DFT (PBEsol) gives Y3Tl (Pm-3m) (+1.5% biaxial strain in the (111) plane) a V/N of 27.9 Å^3/atom.

r2SCAN meta-GGA gives SnSi4C5 (R3m) a V/N of 11.4 Å^3/atom.

r²SCAN+D3(BJ) gives C12H24N2Te2 (P-1, #2) a V/N of 9.9 Å^3/atom.

DFT (PBEsol) gives MnPtNiGa (F-43m, #216) (under 4 GPa) a V/N of 12.9 Å^3/atom.

EAM (force field) predicts that PdAu (Imma, #74) has a V/N of 15.8 Å^3/atom.

HSE06 hybrid DFT predicts that Ni4BGe (P4/mmm, #123) has a V/N of 11.1 Å^3/atom.

r2SCAN meta-GGA predicts that Ag3Cu3Sn2 (R3m, #160) (under 1.5 GPa) has a V/N of 16.3 Å^3/atom.

DFT (PBEsol) predicts that Al8C2S7O (Cm) has a V/N of 18.3 Å^3/atom.

DFT (PBEsol) gives Ru2Ni (C2/m) a V/N of 12.5 Å^3/atom.

r²SCAN+D3(BJ) gives CuS2C2O6Cl6 (P-1, #2) a V/N of 16.4 Å^3/atom.

r²SCAN+SOC gives Y2Pt3PdCd2 (P3m1) a V/N of 20.0 Å^3/atom.

SOGGA gives NiIrCu6 (P4/mmm) a V/N of 11.5 Å^3/atom.

SevenNet-l3i5 (machine-learned potential) predicts that Nb5Cr (Cmmm, #65) (-1% biaxial strain parallel to (001)) has a V/N of 17.4 Å^3/atom.

PET-OMat-S (machine-learned potential) predicts that LuMn6Se8 (Fm-3m, #225) (uniaxial [111] strain of +1%) (remark: not the ground state) has a V/N of 29.8 Å^3/atom.

SCAN+rVV10 predicts that Mg2Al2Se5 (P-3m1, #164) (under 2 GPa) has a V/N of 22.1 Å^3/atom.

DFT (PBEsol) predicts that Hf2NbCo9 (R-3m, #166) has a V/N of 12.1 Å^3/atom.

r2SCAN meta-GGA gives SnGe2C2 (Imm2, #44) a V/N of 16.2 Å^3/atom.

r2SCAN meta-GGA predicts that Ca2LaGaCu2Se6 (Pm, #6) has a V/N of 23.9 Å^3/atom.

As measured, unstrained YGa (Cmcm) has a volume of 23.79 Å³/atom (diffraction). PET-OMAD-S (machine-learned potential) predicts that YGa (Cmcm, #63) (uniaxial [100] strain of -1%) has a V/N of 23.0 Å^3/atom.

In experiments on PbTe (Fm-3m), the volume is 29.18 Å³/atom (diffraction). MACE-MPA-0 (machine-learned potential) predicts that zinc-blende PbTe has a V/N of 49.2 Å^3/atom.

PET-OMat-S (machine-learned potential) gives Sn2CrTe2F2 (P-4m2, #115) (remark: not the ground state) a V/N of 23.1 Å^3/atom.

r²SCAN+D3(BJ)-ATM predicts that C4H8N2O2Se (P-1, #2) (under 4.5 GPa) has a V/N of 8.1 Å^3/atom.

SevenNet-0 (machine-learned potential) gives MgTiPd4 (Cmmm) (remark: doubtful: it relaxed to a cell whose proportions differ from the given one's by over 8%) a V/N of 15.7 Å^3/atom.

DFT (PBEsol) gives Sn2Si4C3Ge3 (Pmm2, #25) (+1% biaxial strain parallel to (010)) a V/N of 17.4 Å^3/atom.

r2SCAN meta-GGA predicts that Hf4FeZn3 (P4/mmm) (spins alternating (100) planes) has a V/N of 17.2 Å^3/atom.

HSE06 hybrid DFT predicts that Ag3Cd2AsO6 (C2/m, #12) has a V/N of 14.1 Å^3/atom.

DFT (PBEsol) predicts that Mg3S2Te (P-3m1, #164) has a V/N of 20.0 Å^3/atom.

HSE06 hybrid DFT predicts that La3Cu2Zn4 (C2/m) has a V/N of 22.4 Å^3/atom.

DFT (PBEsol) gives LaMoN3 (P21/m) (+1% biaxial strain in the (001) plane) a V/N of 16.6 Å^3/atom.

HSE06+D3(BJ) gives Hf3Te2 (I4/mmm, #139) (+1.2% biaxial strain parallel to (001)) a V/N of 23.2 Å^3/atom.

MACE-MPA-0+D3(BJ) (machine-learned potential) gives KAlTe2 (P4_2/m, #84) (+3% biaxial strain parallel to (001)) a V/N of 47.6 Å^3/atom.

r2SCAN meta-GGA predicts that InCoS2 (P6_3/mmc, #194) has a V/N of 18.5 Å^3/atom.